Computed values

compound; space group; case; method; remark; result; observed
Ag2TlBiCl6; R3; +2% biaxial strain in the (0001) plane; PBEsol; -; static k value 14.6; -
NbWMo2; P4/mmm; -; HSE06; -; formation enthalpy -0.11 eV/atom; -
Fe2Zn2Ge; P-3m1; -; PBEsol; -; "isotropic aggregate VS 2.522 km s⁻¹; Debye temperature derived from elastic moduli 349.1 K"; -
SnGe3; P3m1; -3% uniaxial strain along [11-20]; r2SCAN-L; -; cell volume per atom 25.6 Å³ per atom; -
ScTaB4; Immm; -; LDA; doubtful: it includes the strain energy of another functional's geometry; formation enthalpy -0.98 eV/atom; -
Sn3Ge8Si; P3m1; +6.75% shear strain between [11-20] and [0001]; PBEsol; -; lowest optical-branch frequency at the BZ center (negative for an imaginary mode) 30.34 cm⁻¹; -
NiCuAs2; P-3m1; -; HSE06; without LO-TO splitting; top zone-centre optical mode 258 cm⁻¹; -
Ti2Rh; I4/mmm; +0.5% biaxial strain in the (100) plane; r²SCAN; -; cell volume per atom 15.3 Å³ per atom; -
WNi3; P63/mmc; -; r2SCAN-L; -; formation enthalpy -0.01 eV/atom; -
Rh2Co3Ni; C2/m; -; LDA; doubtful: it includes the strain energy of another functional's geometry; formation enthalpy 0.12 eV/atom; -
B2 ruthenium aluminide; -; -4.5% uniaxial strain along [111]; HSE06; -; calculated energy gap 0.00 eV; unstrained RuAl (Pm-3m): band gap 0 eV (metallic, no gap)
InGaAl2P4; R3m; -; PBEsol; -; "density 3.497 g/cm3; average nearest-neighbor distance ⟨dNN⟩ 2.378 angstrom; unit-cell parameter a 3.931 angstrom; lattice constant c 38.57 angstrom; avg. NN distance at the P site (4 neighbors) 2.410 angstrom"; -
Be3ZnTe4; P-43m; -; r²SCAN; -; calculated energy gap 2.26 eV; -
CsBi2F7; Cmmm; -0.75% uniaxial strain along [001]; PET-MAD-S 1.6 (machine-learned potential); -; cell volume per atom 19.6 Å³ per atom; -
B2 CoFe; Pm-3m; -3% biaxial strain in the (111) plane, other dimensions held; HSE06; -; total magnetic moment per atom 2.48 Bohr magnetons per atom; unstrained CoFe (Pm-3m): saturation moment per atom 2.42 μB (ordered alloy)
Hf2V3Cu; R-3m; on the lattice of Hf2V3Pt; PBEsol; -; "DOS near EF (about ±0.2 eV) 1.120 states/eV per atom; polarization-averaged intraband plasma energy 3.579 eV; free-carrier plasma energy in the ab plane 3.703 eV; unscreened plasma frequency along c 3.319 eV; orientation-averaged ρλ product 10.68 10⁻¹⁶ Ω m²; in-plane ρ0 × λ (⊥ c) 9.945 10⁻¹⁶ Ω m²"; -
CuPd; P-6m2; -; PET-OMAD-S (machine-learned potential); without LO-TO splitting; top zone-centre optical mode 248 cm⁻¹; -
Li2CdSnSe2Te2; C2; -; TPSS; -; formation enthalpy -0.71 eV/atom; -
AgGaSe2; Amm2; -; N12; -; formation enthalpy -0.17 eV/atom; AgGaSe2 (I-42d): formation enthalpy -239.4 kJ/mol (298 K, EMF)
HgLaScCd; F-43m; -; PET-OMat-S (machine-learned potential); -; formation enthalpy -0.33 eV/atom; -
SrAl2Te4; P4/nbm; -3% biaxial strain in the (110) plane; r²SCAN; -; static k value 10.2; -
Ga3AlAs3Sb; R3m; +3.6% shear strain between [0001] and [1-100]; revTPSS; doubtful: the gap is so narrow that the bands may be crossed or inverted; calculated Eg^dir 0.062 eV; -
PbCd3Zn2Se6; Cm; -; WC; -; orientationally averaged effective hole mass (harmonic average) 1.064 m_e; -
LaPd2Al3; P6/mmm; -; r²SCAN; -; cell volume per atom 18.6 Å³ per atom; volume 18.51 Å³/atom (diffraction)
CaCo2SiSb; I4mm; +1.2% biaxial strain in the (001) plane; HSE06; -; cell volume per atom 17.0 Å³ per atom; -
Zr2S; P-3m1; -; r²SCAN; -; "DOS near EF (about ±0.2 eV) 0.357 states/eV per atom; Fermi velocity averaged over the Fermi surface 3.982 10⁵ m/s"; -
ScS; P-6m2; -; r²SCAN; -; "density 3.516 g/cm3; average nearest-neighbor distance ⟨dNN⟩ 2.646 angstrom; unit-cell parameter a 3.523 angstrom; lattice constant c 3.384 angstrom; avg. NN distance at the S site (6 neighbors) 2.646 angstrom"; ScS (Fm-3m): density 3.66 g/cm³ (x-ray)
Cu2Hg2Sc2TeS5; P1; -; r2SCAN+D3(BJ)+SOC; -; formation enthalpy -0.93 eV/atom; -
NiCoO2; R-3m; +3.6% biaxial strain in the (0001) plane; LDA; -; cell volume per atom 9.5 Å³ per atom; -
Zn3InAlS6; R3m; on the lattice of Zn3GaAlS6; PET-OMAD-S+D3(BJ) (machine-learned potential); -; lowest optical-branch frequency at the BZ center (negative for an imaginary mode) 16.44 cm⁻¹; -
ScHfN2; R-3m; -; r²SCAN; -; "in-plane ρ0 × λ (⊥ c) 10.51 10⁻¹⁶ Ω m²; c-axis resistivity–mean free path product 10.29 10⁻¹⁶ Ω m²; ΔE (vs. P4/mmm phase) 3.10 meV per atom"; -
Ag2AlBS4; I-4; +1.5% biaxial strain in the (001) plane, other dimensions held; PBEsol; -; "E(ε) − E(0) 4.688 meV per atom; mean biaxial stress (tension positive) 2.667 GPa"; -